Crystal  Symmetry  Case  Functional  Remark  Result  expt.
monoclinic O$_2$Zr  -  point defect $\mathrm{Ni_{Zr}}$, 1 out of 8  DFT-HSE06  -  calculated widest gap near the Fermi level 2.575 eV; calculated gap between filled and empty levels 2.473 eV  undoped O2Zr (P21/c): band gap = 5.5 eV
TiNiP  Pnma  Co substituting for Ni, 1 in 8  DFT-r2SCAN  -  lattice constant a 6.033 Å; lattice constant b 3.553 Å; lattice constant c 6.868 Å; mean distance from the doped site to its 4 nearest neighbours 2.258 Å; change in volume per atom -0.316 %  -
tetragonal Nb$_5$Se$_4$  I4/m, No. 87  point defect $\mathrm{Mo_{Nb}}$ (7-fold site), 1 out of 15  DFT-PBEsol  -  density of states within about 0.4 eV of the Fermi level 0.570 states/eV per atom  -
monoclinic BiFO$_3$S(010) surface  P2$_1$/m, No. 11  14.2 Å thin film  HSEsol+SOC  -  calculated band gap 3.20 eV  -
stibnite S$_3$Sb$_2$  -  point defect $\mathrm{Au_{Sb}}$ (5-fold site), 1 out of 16  DFT-HSE06  -  calculated widest gap near the Fermi level 0.988 eV; calculated gap between filled and empty levels 0.988 eV  undoped S3Sb2 (antimonite, Pnma): band gap = 1.7 eV
tetragonal Cu$_5$NiPt$_2$  P$\bar{4}$m2, No. 115  -  DFT-r2SCAN  doubtful: the cells may be in different spin or electronic states, so their differences needn't come from the stated change  density of states within about 0.4 eV of the Fermi level 0.671 states/eV per atom  -
monoclinic CaRuZn  C2/m, No. 12  point defect $\mathrm{Zr_{Ca}}$, 1 out of 12  DFT-HSE06  doubtful: this method may have relaxed the cell to another structure than the given one  density of states within about 0.4 eV of the Fermi level 0.421 states/eV per atom  -
tetragonal BCaRu$_2$Zn$_2$  P4/mmm, No. 123  point defect $\mathrm{Cu_{Ru}}$, 1 out of 8  DFT-PBEsol  -  density of states within about 0.4 eV of the Fermi level 0.523 states/eV per atom  -
LaScPt2Ge2  P-3m1  (10-10) surface, 11.3 Å film  vdW-DF-C09  doubtful: it includes the strain energy of another functional's geometry  surface energy 2.00 J/m²  -
hexagonal B$_2$CaPt$_6$(10$\bar{1}$1) surface  P6/mmm, No. 191  10.8 Å thin film  DFT-HSE06  doubtful: it includes the strain energy of another functional's geometry  surface energy 1.71 J/m²  -
tetragonal GaMg$_5$Sn  P4/mmm, No. 123  point defect $\mathrm{Zn_{Ga}}$, 1 out of 8  DFT-PBEsol  doubtful  density of states within about 0.4 eV of the Fermi level 0.289 states/eV per atom  -
hexagonal MoS$_4$Ta  P$\bar{6}$m2, No. 187  -  DFT (LDA)  -  density of states within about 0.4 eV of the Fermi level 0.349 states/eV per atom  -
Sr3SbO6  R-3  Ta substituting for Sr (site 1 of 2), 1 in 12  DFT-r2SCAN  doubtful  substitution energy -8.18 eV  -
K2AlF6  P-3m1  -  PET-MAD-S 1.6 (machine-learned potential)  -  bulk modulus 36 GPa  -
HgZn5Se6  P1  neutral Se vacancy (site 3 of 6), 24-atom cell, from the pure elements  DFT-HSE06  doubtful: it includes the strain energy of another functional's geometry  formation energy 1.77 eV  -
monoclinic Ba$_3$Cu$_2$Si$_4$  C2/m, No. 12  -  DFT-r2SCAN  -  volume 25.3 Å³ per atom  -
tetragonal Pt$_5$Rh  P4/mmm, No. 123  point defect $\mathrm{Cu_{Pt}}$ (site 3 of 3), 1 out of 45  SevenNet-0 (machine-learned potential)  -  substitution energy -0.09 eV  -
triclinic SScSe(010) surface  P$\bar{1}$, No. 2  9.6 Å thin film  DFT (LDA)  -  electron affinity 4.23 eV  -
orthorhombic Mo$_2$NbS$_8$Ti  Imm2, No. 44  neutral point defect $\mathrm{O_{i}}$, 24-atom supercell, referenced to the pure elements  r2SCAN+D3(BJ)  -  formation energy -0.58 eV  -
TaW3S7Te  P1  neutral S vacancy (site 4 of 7), 24-atom cell, from the pure elements  rVV10  doubtful: it relaxed to a cell whose proportions differ from the given one's by over 8%  formation energy 3.25 eV  -
monoclinic IKO$_3$  P2$_1$/m, No. 11  -  DFT-HSE06  -  calculated smallest direct gap 4.073 eV  IKO3 (P1): optical gap = 4.02 eV (single crystal, 298 K, optical absorption edge)
triclinic BrF$_6$HgP  P1, No. 1  freestanding sheet, number of layers: 1  rVV10  -  cleavage energy 0.41 J/m²  -
Na3Sr3Sb2Bi  -  (10-10) film, about 14 Å thick (on the ordered crystal's own axes), with Ba for the outermost Sr  HISS  -  ionization energy 2.67 eV  -
tetragonal In$_2$PdSn$_4$Sr$_2$(101) surface  I4/mmm, No. 139  17.0 Å thin film  DFT-HSE06  -  density of states within about 0.2 eV of the Fermi level 0.380 states/eV per atom  -